DFT results

bismuth sulfide (space group #167), +1.6% uniaxial strain along [0001], other dimensions held; r2SCAN meta-GGA; calculated VBM–CBM gap: 1.3 eV; vs experiment: unstrained Bi2S3 (phase not stated): band gap = 1.3 eV (direct, approximate)
silicon tetrabromide (space group #217); PBEsol+D3(BJ); calculated VBM–CBM gap: 3.8 eV
α-silver gallium oxide; GW (G0W0 from PBEsol); calculated VBM–CBM gap: 1.7 eV; vs experiment: optical gap = 2.38 eV (optical onset)
Pb₂ZnSn₃S₆ (space group #12); HSE06 hybrid DFT; calculated VBM–CBM gap: 0.8 eV
SrZn₂GaGe (space group #42); HSEsol; calculated VBM–CBM gap: 0.0 eV
SrCa₄CdS₆ (space group #12); HISS+SOC; calculated VBM–CBM gap: 4.2 eV
TiAg₃ (space group #139); PBEsol+DMFT; calculated VBM–CBM gap: 0.0 eV
NiPt₃ (space group #221), on the lattice of TaPt3; HSE06 hybrid DFT; calculated VBM–CBM gap: 0.0 eV
BaMgB₂O₅ (space group #5), +1% biaxial strain in the (100) plane; HSE06 hybrid DFT; calculated VBM–CBM gap: 6.1 eV
copper indium sulfide (space group #115), on the lattice of CuInSe2; HSE06 hybrid DFT; calculated VBM–CBM gap: 0.8 eV; vs experiment: unstrained CuInS2 (chalcopyrite, I-42d): band gap = 1.55 eV (single crystal, optical absorption)
GaAl₂B₂N₅ (space group #8), +3.6% shear strain between [001] and [010]; B3LYP; calculated VBM–CBM gap: 4.9 eV
CuGaSn₂O₆ (space group #146), on the lattice of CuAlSn2O6; r2SCAN meta-GGA; calculated VBM–CBM gap: 0.0 eV
B2AsBi (space group P-4m2), on the lattice of B2AsSb; HSE06 hybrid DFT; calculated VBM–CBM gap: 0.9 eV
copper aluminum ditelluride (space group #122), +3% biaxial strain in the (100) plane; r2SCAN+D3(BJ)-ATM; calculated VBM–CBM gap: 1.5 eV; vs experiment: unstrained CuAlTe2 (I-42d): band gap = 2.18 eV (single crystal, 80 K, absorption edge from transmission and reflection)
La₃Rh₂In₃ (space group #189), on the lattice of Sc3Rh2In3; HSE12s; calculated VBM–CBM gap: 0.0 eV
TiMoS₂Te₂ (space group #187); rVV10; calculated VBM–CBM gap: 0.0 eV
MgSb₂ (space group #33); HISS+SOC; calculated VBM–CBM gap: 1.6 eV
LaCu₄Ag₂ (space group #139); HSE06 hybrid DFT; calculated VBM–CBM gap: 0.0 eV
CaReBr₅Cl (space group #1); rVV10 (remark: not the ground state); calculated VBM–CBM gap: 0.8 eV
K₂NaLiZn₂Se₄ (space group #21); HSE06 hybrid DFT; calculated VBM–CBM gap: 2.5 eV
B₃N₂P (space group #119), -2.4% uniaxial strain along [110], other dimensions held; HSE06 hybrid DFT; calculated VBM–CBM gap: 1.8 eV
MgYZn2Hg (space group I-4m2); HSEsol; calculated VBM–CBM gap: 0.0 eV
C54 RuAl₂, -1.5% uniaxial strain along [010]; PBEsol+DMFT; calculated VBM–CBM gap: 0.0 eV; vs experiment: unstrained RuAl2 (Fddd): band gap = 0.3 eV (polycrystal, 95% dense, Arrhenius fit of resistivity above 500 K)
CaClI (space group #12); PBEsol+D3; calculated VBM–CBM gap: 4.1 eV
NiWO4 (space group P2/c), +3% biaxial strain in the (100) plane, other dimensions held; DFT (PBEsol) (remark: not the ground state); calculated VBM–CBM gap: 0.4 eV; vs experiment: unstrained NiWO4 (wolframite, P2/c): band gap = 2.97 eV
Sc₂SbAsO₆ (space group #160), +0.8% biaxial strain in the (10-10) plane; DFT-LDA; calculated VBM–CBM gap: 3.8 eV
δ-AuSn, +3% uniaxial strain along [1-100], other dimensions held; HISS; calculated VBM–CBM gap: 0.0 eV; vs experiment: unstrained AuSn (B8_1, P63/mmc): band gap = 0 eV (a metal, no gap)
scheelite-type barium tungstate (space group #88), -3% biaxial strain in the (001) plane, other dimensions held; SCAN; calculated VBM–CBM gap: 5.2 eV
MgZnO2 (space group P-4m2), at 10 GPa; HSE06 hybrid DFT; calculated VBM–CBM gap: 3.9 eV; vs experiment: Mg0.5Zn0.5O (alloy): band gap = 4.5 eV (film, metastable solid solution)
V₈Rh (space group #139), -1.2% uniaxial strain along [001]; HSEsol; calculated VBM–CBM gap: 0.0 eV
lanthanum oxyorthosilicate (space group #141); evGW@r2SCAN; calculated VBM–CBM gap: 5.0 eV; vs experiment: La2SiO5 (P21/c): optical gap = 4.94 eV (undoped, indirect-allowed Tauc plot, diffuse reflectance)
SrCa₃Te₂S₂ (space group #65), -1.5% biaxial strain in the (001) plane; DFT (PBEsol); calculated VBM–CBM gap: 1.5 eV